DFT results

formula & symmetry & case & functional & remark & result & experimental value \\
\hline
Pt₃Cd & P6̄m2, hexagonal & - & r2SCAN+rVV10 & - & volume 16.0 Å³ per atom & - \\
AlGa₃P₂Sb₂ & Pm, monoclinic & - & GGA-PBEsol & - & longitudinal speed of sound in a polycrystal 4.987 km/s; transverse speed of sound in a polycrystal 2.842 km/s; elastic Debye temperature 325.6 K & - \\
WNb₂ & P1̄, triclinic & - & r²SCAN & - & density 11.93 g/cm³; mean distance to the nearest neighbour 2.770 Å; lattice constant a 2.809 Å; lattice constant b 5.405 Å; lattice constant c 7.073 Å; mean distance from the Nb site to its 8 nearest neighbours 2.819 Å & - \\
Ba2HfSe4 & I4/mmm & - & revM11 & - & computed smallest direct gap 5.883 eV & - \\
nickel(II) selenide (NiSe) & R3̄m, rhombohedral & using the NiTe cell parameters & optB86b-vdW & - & density of states within about 0.2 eV of the Fermi level 0.911 states/eV per atom; mean Fermi velocity 3.321 10⁵ m/s & - \\
Pd₄GeSi & P4/mmm, tetragonal & - & HSE & without LO-TO splitting & highest zone-center phonon frequency 360 cm⁻¹ & - \\
Hf3TiCN3 & Pmm2 & - & PET-OMAD-S (machine-learned potential) & - & formation energy -1.74 eV per atom & - \\
VTa & Cmmm, orthorhombic & using the VMo cell parameters & WC & - & density of states within about 0.2 eV of the Fermi level 1.493 states/eV per atom; mean Fermi velocity 4.452 10⁵ m/s & - \\
K₂ThAu₂Te₄ & C2/m, monoclinic & - & MS0 & - & formation energy -0.95 eV per atom & - \\
Li₂CdSiTe₄ & I4̄2m, tetragonal & - & PET-OMAD-S+D3(BJ) (machine-learned potential) & - & bulk modulus 33 GPa & - \\
CaO & P63/mmc & - & GGA-PBEsol & without LO-TO splitting & highest zone-center phonon frequency 522 cm⁻¹ & CaO (Fm-3m): highest zone-centre phonon = 295 cm⁻¹ (infrared dielectric response) \\
V₄Cu₂CN & P3̄m1, trigonal & - & PET-OMAD-S (machine-learned potential) & - & volume 11.0 Å³ per atom & - \\
AuCu & Pmmn, orthorhombic & - & GGA-PBEsol & - & bulk modulus 164 GPa & AuCu (alloy, Fm-3m): bulk modulus = 163 GPa ((C11+2C12)/3 from measured elastic constants) \\
La₂Ni₃Ge & P6̄m2, hexagonal & ε_biax = -0.5% in the (0001) plane & r²SCAN & without LO-TO splitting & highest zone-center phonon frequency 247 cm⁻¹ & - \\
NbAu₂Ag & P4/mmm, tetragonal & - & r²SCAN & - & density of states within about 0.2 eV of the Fermi level 0.599 states/eV per atom; mean Fermi velocity 5.491 10⁵ m/s; Drude plasma energy (mean over directions) 6.290 eV; Drude plasma energy (in the basal plane) 6.922 eV; Drude plasma energy (along c) 4.782 eV; resistivity times mean free path, ρλ (mean over directions) 8.905 10⁻¹⁶ Ω m² & - \\
NaSe & P-62m & - & GGA-PBEsol & - & density of states within about 0.4 eV of the Fermi level 0.376 states/eV per atom & - \\